SCAN run on In₂Al₄As₅Bi in P3m1, No. 156, -2.25% biaxial strain in the (0001) plane, other dimensions held finished: theoretical E_gap = 0.18 eV
SG4 run on Al3Ga3Sb4As2 in P3m1 finished: ΔE_f = -0.11 eV/atom
GFN1-xTB (tight binding) run on Nb₅Se₄ in I4/m, No. 87, +0.75% shear strain between [001] and [100] finished: near-Fermi-level density of states (DOS, window half-width ≈ 0.2 eV) = 1.260 states/eV per atom, strain energy = 0.151 meV per atom, shearing stress = 0.273 GPa
BEEF-vdW run on Cu₄Zn₂SiGeS₈ in C2, No. 5, +2% uniaxial strain along [010] finished: theoretical E_gap = 1.11 eV
DFT (LDA) run on rock-salt CdS in Fm-3m, No. 225, +1.2% biaxial strain in the (111) plane finished: strain energy = 2.325 meV per atom, mean in-plane stress σ_∥ (positive = tensile) = 1.579 GPa
PBEsol+SOC run on Cu₂Cr₃TaS₈ in R-3m, No. 166 (remark: not the ground state) finished: magnetic moment per atom = 0.63 Bohr magnetons per atom
DFT-PBEsol run on SnC in P2₁/m, No. 11, at 2.5 GPa finished: mean atomic volume = 15.5 Å³/atom
DFT-HSE06 run on Al₂Ga₂S₅Se in C2, No. 5, +1.5% biaxial strain in the (001) plane, other dimensions held finished: theoretical E_g^dir = 2.125 eV, harmonic mean of the directional hole effective masses = 0.636 m_0, mean in-plane stress σ_∥ (positive = tensile) = 3.453 GPa
CHGNet 0.3.0 (machine-learned potential) run on HfScIr2 in Fm-3m finished: mean atomic volume = 17.4 Å³/atom
DFT-HSE06 run on CdSnAs₂ in Ama2, No. 40, -0.75% biaxial strain in the (001) plane (remark: doubtful) finished: theoretical E_gap = 0.25 eV; vs measured: unstrained CdSnAs2 (I-42d): band gap = 0.26 eV
vdW-DF2 run on YScGa₂O₆ in P-3, No. 147 (remark: doubtful: it includes the strain energy of another functional's geometry) finished: ΔE_f = -2.91 eV/atom
DFT-r2SCAN run on Hf₂Mo in C2/m, No. 12 finished: near-Fermi-level density of states (DOS, window half-width ≈ 0.2 eV) = 0.811 states/eV per atom
rev-vdW-DF2 run on ScHTeSe in Cmc2₁, No. 36 finished: mean atomic volume = 23.6 Å³/atom
DFT (LDA) run on TiIn₂AlO₆ in R3, No. 146 finished: near-Fermi-level density of states (DOS, window half-width ≈ 0.2 eV) = 0.507 states/eV per atom, degree of spin polarisation around E_F = 88.22 %, largest local spin magnetic moment μ_spin = 0.567 μB
BEEF-vdW run on MnFe3Co3Pt in Pmm2 finished: near-Fermi-level density of states (DOS, window half-width ≈ 0.2 eV) = 0.840 states/eV per atom, degree of spin polarisation around E_F = -41.30 %, largest local spin magnetic moment μ_spin = 2.949 μB
rSCAN run on FeAu in R-3m (remark: doubtful: it includes the strain energy of another functional's geometry) finished: ΔE_f = 0.24 eV/atom
DFT-PBEsol run on La₂Co₂Ga in R-3m, No. 166, on the lattice of La2Co2Si finished: near-Fermi-level density of states (DOS, window half-width ≈ 0.2 eV) = 1.126 states/eV per atom
PET-OMat-S+D3(BJ) (machine-learned potential) run on BiSbSe2Te in R-3m finished: elastic stiffness constant C44 = 27.87 GPa, ν_VRH = 0.279
DFT-r2SCAN run on ordered NiGe₀.₅Si₀.₅ in P4/nmm, No. 129, +3% biaxial strain in the (001) plane (remark: doubtful) finished: strain energy = 15.87 meV per atom
DFT-PBEsol run on Y₄GeBiSe₂ in Imma, No. 74, Imma order with 46% unlike pairs finished: ΔE_f = -1.43 eV/atom
RPA@r2SCAN run on Ti₅Mo in P-3m1, No. 164 finished: ΔE_f = 0.05 eV/atom
DFT-r2SCAN run on AlB2As3 in P63mc finished: threshold energy for strong absorption (10 per micrometer) = 2.903 eV, reflectance at 589 nm = 30.93 %, real part of the complex refractive index at 589 nm = 3.504, k (589 nm) = 0.079, real part of the complex refractive index at 193 nm = 1.875, k (193 nm) = 3.156
DFT-PBEsol run on ordered InAs₀.₅P₀.₅ in P4/mmm, No. 123 finished: mean atomic volume = 21.4 Å³/atom
DFT-HSE06 run on CsMg₃ZnPAs₂ in Pmm2, No. 25, -0.5% biaxial strain in the (010) plane finished: theoretical E_gap = 1.72 eV
TASK run on MgCdGe₂O₄ in Pmm2, No. 25 (remark: doubtful) finished: CBM effective mass = 1.20 m_0
DFT-r2SCAN run on In₄B₃P₇ in Imm2, No. 44, at 6 GPa finished: first-shell P bond distance (max.) = 2.076 Å, volume change = -5.558 %
DFT-HSE06 run on MoCrSb₄ in Cm, No. 8, +1.2% biaxial strain in the (001) plane finished: magnetic moment per atom = 0.00 Bohr magnetons per atom
optPBE-vdW run on Pd₂AlPb₃ in Fmm2, No. 42, on the lattice of Pd2InPb3 finished: theoretical E_gap = 0.00 eV
N12 run on TaW₇ in P4/mmm, No. 123, +1% biaxial strain in the (100) plane finished: near-Fermi-level density of states (DOS, window half-width ≈ 0.2 eV) = 0.371 states/eV per atom, strain energy = 4.370 meV per atom, mean in-plane stress σ_∥ (positive = tensile) = 4.819 GPa
DFT-r2SCAN run on BaCa₂AlO₄F in I4/mcm, No. 140 finished: ΔE_f = -3.44 eV/atom
DFT-HSE06 run on MgCd₂HgS₄ in P3m1, No. 156, on the lattice of MgCd2HgSe4 finished: average distance from each atom to its closest neighbor = 2.628 Å, average distance from the S site to its 4 nearest neighbors = 2.645 Å
r2SCAN+rVV10 run on CrB-type VB in Cmcm, -1.5% uniaxial strain along [010] finished: theoretical E_gap = 0.00 eV; vs measured: unstrained VB (Cmcm): band gap = 0 eV (metallic, no gap)